Calculated properties

With DFT-LDA, we obtain for cubic cesium lead tribromide a volume of 38.5 Å3/atom. When it is measured, the volume is 40.45 Å³/atom (diffraction).
Calculations on MoPt2Se5Te (Cm) (under uniaxial strain of +1.5% in the [010] direction, other dimensions fixed) with PBE0 yield a theoretical energy gap of 1.05 eV.
With PET-OMAD-S (machine-learned potential), we obtain for TaNb2WC4 (R3m) (using the ZrNb2WC4 cell parameters) a K_0 of 268 GPa.
With DFT-LDA, we obtain for Ta4Cr3C7 (R3) (spins 120° order) a magnetic moment of 0.00 Bohr magnetons per atom.
With r2SCAN meta-GGA, we obtain for CdZr2Mo (P4/mmm) a heat of formation of -0.13 eV/atom.
With HSE06 hybrid DFT, we obtain for CaY2ZrO6 (R3) a lattice parameter a of 5.696 Å, a c of 14.97 Å, a mass density of 4.796 g/cc and a mean distance to the closest neighbouring atom of 2.154 Å.
Calculations on Cr2GaN (R-3m) with r2SCAN meta-GGA yield a heat of formation of -0.38 eV/atom.
With r2SCAN meta-GGA, we obtain for Ag9Li (Pmmm) a mass density of 9.516 g/cc, a mean distance to the closest neighbouring atom of 2.861 Å and an avg. NN distance at the Li site (12 neighbors) of 2.864 Å.
With HSE06+D3(BJ), we obtain for C10H4Cl5NO2S (P-1) (-3% uniaxial strain parallel to [001]) a lowest zone-center optical phonon frequency (negative if imaginary) of 30.51 cm⁻¹.
Calculations on UFeS3 (Cmcm) (+2.4% uniaxial strain parallel to [001]) with HSE06 hybrid DFT (remark: doubtful: it relaxed to a cell whose proportions differ from the given one's by over 8%) yield a volume of 19.7 Å3/atom.
With evGW@r²SCAN, we obtain for MgZnO2 (I-42d) ((001)-plane biaxial strain: -0.75%) a theoretical lowest direct bandgap of 5.125 eV. Experimentally, MgZnO2 (alloy, P63mc) has a band gap of 4.5 eV (film).
With HSE06 hybrid DFT, we obtain for MoVTe4 (P-3m1) ((0001)-plane biaxial strain: -2%) a magnetic moment of 0.17 Bohr magnetons per atom.
With LAK, we obtain for V4Pd5Pt3 (C2) a theoretical energy gap of 0.00 eV.
Calculations on Y2CoNi4Ge3 (P-4m2) with DFT (PBEsol) yield a lattice parameter a of 3.954 Å, a c of 9.663 Å, a mass density of 7.579 g/cc and a mean distance to the closest neighbouring atom of 2.469 Å.
With SG4, we obtain for CdZn4SeTe4 (Imm2) (remark: doubtful) a low-frequency dielectric constant of 11.4.
With HSE06 hybrid DFT, we obtain for V2TaC2 (C2/c) a Debye temperature (elastic) of 571.0 K.